Task: estimate the hybrid DFT (HSE06) result for CdAl2O(BO3)2 in R32.
Answer: calculated least direct gap 5.42 eV

Q: What does r2SCAN+rVV10 give for NaLiZnTe2 in P2/m?
A: The magnetic moment is 0.00 μB per atom.

Q: What does r2SCAN+rVV10 give for SiAsTe3 in R-3?
A: The magnetic moment is 0.00 μB per atom.

Q: What does PBEsol+DMFT at 600 K, paramagnetic give for cubic perovskite SrFeO3 in Pm-3m?
A: The instantaneous local moment by DMFT is 3.884 μB, the lasting local moment by DMFT is 3.72 μB and the paramagnet's gap by DMFT is 0.0 eV.
Experiment gives SrFeO3 (Pm-3m) a band gap of 0.0 eV (film, ellipsometry).

Q: What does DFT (r2SCAN) give for Th2Ni3P4 in P-4m2?
A: The magnetic moment is 0.00 μB per atom.

Task: estimate the DFT (r2SCAN) result for the (001) surface of ScMgNb in P4/nmm.
Answer: work function 3.37 eV

Q: What does r2SCAN with independent particles and HSE06's gap, at 193 nm give for MgAl10O16 in R3m (gap: HSE06, wavelength: 193, thickness: 500)?
A: The refractive index at 193 nm, if that lies below the direct gap is 1.84 and the birefringence at 193 nm, if that lies below the direct gap is 0.005.

Q: What does DFT (r2SCAN) give for Sc2Fe3Si in P6_3/mmc?
A: The volume that the moments add is 7.57 % and the magnetic deformation is 1.62 %.